Computed values

[r²SCAN] palladium silicide Pd2Si [#189]: density = 9.455 g/cm³, mean distance to the nearest neighbour = 2.461 Å, lattice constant a = 6.477 Å, lattice constant c = 3.493 Å, mean distance from the Pd site to its first shell of neighbours = 2.734 Å; vs experimental value: density = 9.46 g/cm³ (hexagonal, large cell), a = 6.48, c = 3.42 Å (C22)
[r²SCAN] Hf2TiGeO8 [#21]: density = 6.727 g/cm³, mean distance to the nearest neighbour = 1.941 Å, lattice constant a = 5.451 Å, lattice constant b = 10.06 Å, lattice constant c = 5.451 Å, mean distance from the Ti site to its 6 nearest neighbours = 1.973 Å
[r²SCAN] Hf2Ru intermetallic [#139]: density = 13.74 g/cm³, mean distance to the nearest neighbour = 2.798 Å, lattice constant a = 3.249 Å, lattice constant c = 10.48 Å, mean distance from the Hf site to its 14 nearest neighbours = 3.096 Å
[r²SCAN] MgScCu3Ag intermetallic [#160]: density = 6.564 g/cm³, mean distance to the nearest neighbour = 2.661 Å, lattice constant a = 5.014 Å, lattice constant c = 12.82 Å, mean distance from Cu to its 6 nearest neighbours = 2.532 Å, mean distance from Ag to its 6 nearest neighbours = 2.581 Å
[r²SCAN] zinc-blende GaSb [#216], +1% biaxial strain in the (001) plane: density = 5.455 g/cm³, mean distance to the nearest neighbour = 2.665 Å, shortest distance from Ga to its first shell of neighbours = 2.665 Å, longest distance from Ga to its first shell of neighbours = 2.665 Å, strain normal to the (001) plane = -0.856 %; vs experimental value: unstrained GaSb (sphalerite, F-43m): density = 5.619 g/cm³
[r²SCAN] Sr2Mg2Ag4Al3In [Cm]: density = 5.102 g/cm³, mean distance to the nearest neighbour = 2.821 Å, lattice constant a = 17.14 Å, lattice constant b = 4.594 Å, lattice constant c = 7.937 Å, β of the conventional cell = 117.6 °
[r²SCAN] sodium silver gallium chloride NaAg2GaCl6 [#146]: density = 3.798 g/cm³, mean distance to the nearest neighbour = 2.466 Å, lattice constant a = 6.700 Å, lattice constant c = 17.58 Å, mean distance from the Ga site to its 6 nearest neighbours = 2.383 Å
[r²SCAN] BaCd5 [P6/mmm]: density = 7.343 g/cm³, mean distance to the nearest neighbour = 3.082 Å, lattice constant a = 6.175 Å, lattice constant c = 4.789 Å, mean distance from the Cd site to its first shell of neighbours = 3.019 Å
[r²SCAN] ordered CGe3.5Si1.5 [#156]: density = 4.660 g/cm³, mean distance to the nearest neighbour = 2.212 Å, lattice constant a = 3.695 Å, lattice constant c = 18.59 Å, mean distance from the C site to its 4 nearest neighbours = 2.160 Å
[r²SCAN] Au2MgSiTe4 [#82]: density = 6.510 g/cm³, mean distance to the nearest neighbour = 2.632 Å, lattice constant a = 6.259 Å, lattice constant c = 12.46 Å, mean distance from the Mg site to its 4 nearest neighbours = 2.789 Å
[r²SCAN] CuZnAlSe3 [Cm]: density = 4.937 g/cm³, mean distance to the nearest neighbour = 2.394 Å, lattice constant a = 13.12 Å, lattice constant b = 3.963 Å, lattice constant c = 5.622 Å, β of the conventional cell = 115.3 °
[r²SCAN] francium lithium bromide Fr2Li3Br5 [#12]: density = 4.419 g/cm³, mean distance to the nearest neighbour = 2.773 Å, lattice constant a = 16.08 Å, lattice constant b = 4.386 Å, lattice constant c = 10.15 Å, β of the conventional cell = 114.6 °
[r²SCAN] Ti2ZnSn [P4/mmm]: density = 6.749 g/cm³, mean distance to the nearest neighbour = 2.800 Å, lattice constant a = 2.934 Å, lattice constant c = 8.000 Å, mean distance from the Sn site to its 12 nearest neighbours = 2.987 Å
[r²SCAN] chalcopyrite ZnSiP2 [I-42d]: density = 3.420 g/cm³, mean distance to the nearest neighbour = 2.280 Å, lattice constant a = 5.373 Å, lattice constant c = 10.46 Å, mean distance from the Si site to its 4 nearest neighbours = 2.253 Å; vs experimental value: density = 3.39 g/cm³ (X-ray), a = 5.4, c = 10.44 Å
[r²SCAN] Zr7Au [P4/mmm]: density = 7.919 g/cm³, mean distance to the nearest neighbour = 3.016 Å, lattice constant a = 6.907 Å, lattice constant c = 3.673 Å, mean distance from the Zr site to its first shell of neighbours = 3.206 Å
[r²SCAN] magnesium aluminum indium sulfide MgAlInS4 [#16]: density = 2.963 g/cm³, mean distance to the nearest neighbour = 2.324 Å, lattice constant a = 5.159 Å, lattice constant b = 5.568 Å, lattice constant c = 5.742 Å, mean distance from In to its 4 nearest neighbours = 2.478 Å
[r²SCAN] NbCd3 intermetallic [#221]: density = 9.163 g/cm³, mean distance to the nearest neighbour = 3.021 Å, lattice constant a = 4.272 Å, mean distance from the Cd site to its 12 nearest neighbours = 3.021 Å; vs experimental value: a = 4.215 Å (diffraction)
[r²SCAN] AlB4As5 [#160]: density = 4.803 g/cm³, mean distance to the nearest neighbour = 2.101 Å, lattice constant a = 3.494 Å, lattice constant c = 43.65 Å, mean distance from the As site to its first shell of neighbours = 2.113 Å
[r²SCAN] InGa2Al2As5 [Imm2]: density = 4.750 g/cm³, mean distance to the nearest neighbour = 2.478 Å, lattice constant a = 4.068 Å, lattice constant b = 4.071 Å, lattice constant c = 28.82 Å, mean distance from the As site to its 4 nearest neighbours = 2.495 Å
[r²SCAN] Ba2SrIn2O6 [C2/m]: density = 5.455 g/cm³, mean distance to the nearest neighbour = 2.143 Å, lattice constant a = 10.84 Å, lattice constant b = 6.455 Å, lattice constant c = 6.659 Å, β of the conventional cell = 115.9 °
[PBEsol] CoRu7 intermetallic [#225]: density = 12.23 g/cm³, mean distance to the nearest neighbour = 2.640 Å, lattice constant a = 7.466 Å, mean distance from the Ru site to its 12 nearest neighbours = 2.640 Å
[r²SCAN] Zr3CN2 [#8]: density = 6.818 g/cm³, mean distance to the nearest neighbour = 2.307 Å, lattice constant a = 7.975 Å, lattice constant b = 3.185 Å, lattice constant c = 6.242 Å, β of the conventional cell = 105.5 °
[r²SCAN] BaCa2LaIr intermetallic [#123]: density = 4.839 g/cm³, mean distance to the nearest neighbour = 3.077 Å, lattice constant a = 5.835 Å, lattice constant c = 5.530 Å, mean distance from the Ir site to its 6 nearest neighbours = 2.867 Å
[r²SCAN] calcium lanthanum magnesium arsenide CaLaMg4As4 [#12]: density = 4.033 g/cm³, mean distance to the nearest neighbour = 2.732 Å, lattice constant a = 16.22 Å, lattice constant b = 4.365 Å, lattice constant c = 7.561 Å, β of the conventional cell = 117.6 °
[HSE06] lanthanum silver cadmium antimonide LaAgCdSb2 [#156]: density = 6.973 g/cm³, mean distance to the nearest neighbour = 2.927 Å, lattice constant a = 4.692 Å, lattice constant c = 7.529 Å, mean distance from the Sb site to its 7 nearest neighbours = 3.050 Å
[r²SCAN] WNi3Cd2 intermetallic [#123]: density = 11.50 g/cm³, mean distance to the nearest neighbour = 2.648 Å, lattice constant a = 2.772 Å, mean distance from the Cd site to its 12 nearest neighbours = 2.743 Å
[r²SCAN] Rh4IrPtCu6 intermetallic [#8]: density = 12.63 g/cm³, mean distance to the nearest neighbour = 2.579 Å, lattice constant a = 7.484 Å, lattice constant b = 7.546 Å, lattice constant c = 5.805 Å, β of the conventional cell = 108.8 °
[HSE06] barium zinc oxide BaZnO2 [#166] (remark: doubtful: two programs disagree under PBEsol): density = 4.365 g/cm³, lattice constant c = 18.39 Å
[r²SCAN] MoPt2Al intermetallic [#123]: density = 14.47 g/cm³, mean distance to the nearest neighbour = 2.688 Å, lattice constant a = 2.772 Å, lattice constant c = 7.661 Å, mean distance from the Pt site to its 12 nearest neighbours = 2.752 Å
[r²SCAN] zirconium tungsten silicide Zr2WSi6 [#21]: density = 6.426 g/cm³, mean distance to the nearest neighbour = 2.582 Å, lattice constant a = 4.851 Å, lattice constant b = 8.513 Å, lattice constant c = 6.692 Å, mean distance from the W site to its 10 nearest neighbours = 2.733 Å
[PBEsol] yttrium gold sulfide YAuS2 [#12]: density = 5.592 g/cm³, mean distance to the nearest neighbour = 2.379 Å
[r²SCAN] lithium barium copper phosphide LiBa2CuP2 [#187]: density = 4.632 g/cm³, mean distance to the nearest neighbour = 2.788 Å, lattice constant a = 4.337 Å, lattice constant c = 8.959 Å, mean distance from the P site to its 3 nearest neighbours = 2.504 Å